DFT results

formula; symmetry; case; method; remark; formation energy [eV/atom]; lab value
Ti2InN MAX phase; -; -; DFT-LDA; -; -1.48; -
Ba2SnTiO6; P4mm; -; SevenNet-l3i5+D3(BJ) (machine-learned potential); -; -2.76; -
LiLaW2Se8; I-4; -; DFT (r2SCAN); doubtful: it includes the strain energy of another functional's geometry; -0.70; -
Ba10InAl10Pb; Pmm2; -; DFT (r2SCAN); -; -0.40; -
Nb3Ti2Ge3; P63/mcm; -; revTPSS; doubtful: it includes the strain energy of another functional's geometry; -0.67; -
hexagonal PtSn; -; -; PET-OMAD-S (machine-learned potential); -; -0.59; formation enthalpy = -117 kJ/mol, or -0.607 eV per atom (give or take 0.022, at 298 K, by direct calorimetry)
Hf2SnSiO8; Immm; -; MACE-MPA-0 (machine-learned potential); -; -2.90; -
Al2Nb; P6/mmm; -; RPBE; -; -0.23; -
NiInSn; Amm2; -; PET-OMat-S (machine-learned potential); -; -0.06; -
β-NaS; -; -; DFT (r2SCAN); doubtful: it includes the strain energy of another functional's geometry; -1.02; formation enthalpy = -398 kJ/mol for Na2S2, or -1.03 eV/atom (powder, 298.15 K, experimental value quoted from the National Bureau of Standards tables)
ZrNiSn; P-62m; -; DFT (PBE); -; -0.53; -
Pb2Si3C2Ge3; R3m; -; DFT (r2SCAN); -; 0.50; -
TaTiRu3Co3; P4mm; -; DFT (PBEsol); -; -0.21; -
LaScGeI2; -; sheet; SevenNet-l3i5 (machine-learned potential); -; -1.26; -
MoPt2-type VNi2; -; -; SCAN; doubtful: it includes the strain energy of another functional's geometry; -0.25; -
TiMoCo4; F-43m; -; PET-OMat-S (machine-learned potential); -; -0.12; -
LiAsP3O10H; C2; -; DFT (PBE); doubtful: it includes the strain energy of another functional's geometry; -1.85; -
Ba2MgBr6; P-3m1; -; PW91; doubtful: it includes the strain energy of another functional's geometry; -2.00; -
CaMgHfGe2; Cmmm; -; DFT (PBE); -; -0.49; -
Co6Ag; P-3m1; -; DFT (PBEsol); -; 0.16; -
CsGeBrCl2; P4/mmm; -; DFT (PBEsol); -; -1.34; -
MoNi; P-6m2; -; DFT (PBEsol); -; 0.14; -
GeHf3O8; C2; -; SevenNet-0 (machine-learned potential); -; -2.91; -
Zn2SiO4; I4/mmm; -; DFT (PBE); -; -1.57; Zn2SiO4 (R-3): formation enthalpy = -1636.7 kJ/mol (298 K)